Computed values

HSE06 run on LaCdPS [R-3m, No. 166], shear strain of +5.4% between the [0001] and [1-100] directions finished: calculated bandgap energy = 1.14 eV
N12 run on Hg6SSe2Te3 [Pmm2, No. 25] finished: calculated bandgap energy = 0.00 eV
rVV10 run on C12H16Cl2CuN4O2 [P-1, No. 2] finished: net magnetic moment μ = 0.03 μ_B/atom
r²SCAN+D3(BJ) run on ordered ZrI2.5Br0.5 [Amm2, No. 38], with the lattice vectors of Zr2I5Cl (remark: doubtful: a control may not isolate what it is meant to, or may not be quite as described) finished: GH = 8.35 GPa, Hill-averaged Young's modulus = 20.36 GPa
rSCAN run on Ca2Ir3Sn [R-3m, No. 166] (remark: doubtful: it includes the strain energy of another functional's geometry) finished: E_f = -0.52 eV/atom
PBEsol run on MgHfPtZn [P42/mmc, No. 131] (remark: doubtful) finished: E − E(F-43m ordering) = 31.95 meV atom⁻¹
PBEsol run on PbBiAsO5 [P-1, No. 2] finished: calculated bandgap energy = 2.87 eV
PBEsol+DMFT run on ZrNb3Se8 [R-3m, No. 166], with the lattice vectors of ZrTi3Se8 finished: maximum long-time d-shell magnetic moment in the paramagnetic phase = 0.199 Bohr magnetons, maximum instantaneous local moment of a d shell = 1.708 Bohr magnetons, ratio of the quasiparticle effective mass to the band mass = 1.134
WC run on FrKScAgCl6 [F-43m] finished: calculated bandgap energy = 3.24 eV
r2SCAN run on ZnRhF6 [P3, No. 143] finished: theoretical density = 4.823 g/cm³, mean nearest-neighbour distance = 1.922 Å, lattice constant a = 4.972 Å, lattice parameter c = 13.62 Å
HSE06 run on AgCNS [C2/c], -1.5% biaxial strain in the (100) plane finished: calculated bandgap energy = 3.49 eV [expt.: AgCNS (C2/c): band gap 3.4 eV (powder, nanostructure, diffuse reflectance)]
r²SCAN+rVV10 run on VSn4S8Se2 [P3m1, No. 156] finished: E_f = -0.61 eV/atom
RPA@r²SCAN run on LaOH [F-43m] (remark: doubtful: it includes the strain energy of another functional's geometry) finished: E_f = -2.32 eV/atom
WC run on Pb2CdSnSe4 [R-3m, No. 166] (remark: doubtful: it includes the strain energy of another functional's geometry) finished: E_f = -0.49 eV/atom
PET-OMat-S (machine-learned potential) run on YNi2Ga [P63/mmc, No. 194], ε_biax = -3% in the (0001) plane finished: E_strain = 23.23 meV atom⁻¹, average in-plane stress (σxx + σyy)/2 (tensile > 0) = -7.762 GPa
PBEsol run on Ag3AlGa2S6 [P31c], +2.4% uniaxial strain along [11-20] (remark: doubtful) finished: orientationally averaged effective hole mass (harmonic average) = 0.632 m_0
PBEsol run on BaIrGeO6 [P312, No. 149] finished: net magnetic moment μ = 0.21 μ_B/atom
HSE06 run on CuCd2GaS4 [I-42m] finished: E_f = -0.71 eV/atom
EAM (force field) run on TaAu5 [P-62m, No. 189] finished: min. optical phonon freq. at Γ (imag. as negative) = 42.77 cm-1
optPBE-vdW run on SnWO5 [C2, No. 5], uniaxially strained by +1% along [010] finished: electron band mass = 1.30 m_0
LDA run on VAl4 [I4/m, No. 87] finished: average volume per atom = 14.5 Å³ per atom
WC run on Tl3AlSn4 [Cmmm, No. 65] (remark: doubtful) finished: electronic density of states near the Fermi level (within about 0.2 eV) = 0.398 states/eV per atom
MACE-MPA-0 (machine-learned potential) run on Al2BiO5 [C2/c] finished: E_f = -2.29 eV/atom
PBEsol run on Pt2NiZn [Pmmm, No. 47], moments aligned ferromagnetically finished: E_f = -0.29 eV/atom